RbVBr3 (space group P63/mmc) by r2SCAN meta-GGA → volume 31 Å³/atom; vs measured: volume 29.85 Å³/atom (diffraction)